Rh5Ni3 [Cmm2] by PBE => magnetic moment per atom 0.3 μB/atom
Mo3Fe3GaGe [No. 6] by r2SCAN => magnetic moment per atom 0.9 μB/atom
lithiophilite (LiMnPO4), -2.4% biaxial strain in the (001) plane by PBE => magnetic moment per atom 0.7 μB/atom
Co4InPb4 [Fmmm] by PBE => magnetic moment per atom 0.1 μB/atom
K3Mn2Cl7 [No. 139] by HSE06 => magnetic moment per atom 0.8 μB/atom
La2NiAlO6 [No. 123] by PBEsol => magnetic moment per atom 0.0 μB/atom
Mn2P2S3Se3 [No. 8], -1.5% biaxial strain in the (001) plane, other dimensions held by LDA => magnetic moment per atom 0.0 μB/atom
ZrV2SSe5 [P3m1], -3.6% biaxial strain in the (0001) plane, other dimensions held by LDA => magnetic moment per atom 0.0 μB/atom
MnCl2 [C2/m], +4.5% shear strain between [010] and [100] by LDA => magnetic moment per atom 0.0 μB/atom
L21 CrFe2Al by PBE => magnetic moment per atom 0.0 μB/atom; vs measured: saturation moment per atom 0.417 μB (L2_1)
MnP-type FeP [No. 62], +3.38% shear strain between [010] and [001] by PW91 => magnetic moment per atom 0.0 μB/atom
Ta3VTe8 [P3m1] by PBE => magnetic moment per atom 0.1 μB/atom
VSe2, two-dimensional crystal by HSE06 => magnetic moment per atom 0.3 μB/atom
FeB [No. 62] by vdW-DF-cx => magnetic moment per atom 0.6 μB/atom; vs measured: saturation moment per atom 0.56 μB (FeB type, bulk magnetic measurements)
PtMn3 [No. 221] by PBEsol (remark: not the ground state) => magnetic moment per atom 0.4 μB/atom
VAlO3 [R32], +1.5% biaxial strain in the (0001) plane by PBEsol => magnetic moment per atom 0.4 μB/atom
FeCoPtNi [No. 25], +1.6% uniaxial strain along [010], other dimensions held by PBEsol => magnetic moment per atom 1.4 μB/atom; vs measured: unstrained FeCoPtNi (alloy, Fm-3m): saturation moment per atom 1.452 μB (50 K, isothermal magnetization)
FePdNi2 [No. 160], -3% uniaxial strain along [0001], other dimensions held by PBEsol => magnetic moment per atom 1.0 μB/atom
BaMoP2O8 [C2/m], +0.8% biaxial strain in the (001) plane by PBE => magnetic moment per atom 0.2 μB/atom
CuCd5O6 [P31m] by PBEsol+D3(BJ) => magnetic moment per atom 0.1 μB/atom
NaYMn3O8 [No. 156] by r2SCAN => magnetic moment per atom 0.7 μB/atom
RuCoNi [No. 12] by PBEsol (remark: doubtful: two programs disagree under PBEsol) => magnetic moment per atom 0.6 μB/atom
marcasite-type CrSb2 by SCAN => magnetic moment per atom 1.0 μB/atom; vs measured: CrSb2 (I4/mcm): saturation moment per atom 0.4 μB (saturation moment)
AgCuVO3 [No. 52] by PBE+U => magnetic moment per atom 0.2 μB/atom
Mn3NiZn4 [No. 65] by PBEsol => magnetic moment per atom 1.1 μB/atom
MnFeNiAl [No. 216] by PBE => magnetic moment per atom 1.0 μB/atom
PbRuO3Se [No. 38], on the lattice of PbRuO3S by PBEsol => magnetic moment per atom 0.2 μB/atom
CdMnGeO5 [C2/c] by PBE+U => magnetic moment per atom 0.4 μB/atom
CdCrF4 [No. 140], +3% shear strain between [110] and [001] by PBE => magnetic moment per atom 0.7 μB/atom
Hf3VO8 [No. 115] by PBE => magnetic moment per atom 0.1 μB/atom
CoVAs2 [Pmn21] by LDA (VWN) => magnetic moment per atom 0.4 μB/atom
VMnB4 [No. 47], +2.4% biaxial strain in the (100) plane by PBE => magnetic moment per atom 0.3 μB/atom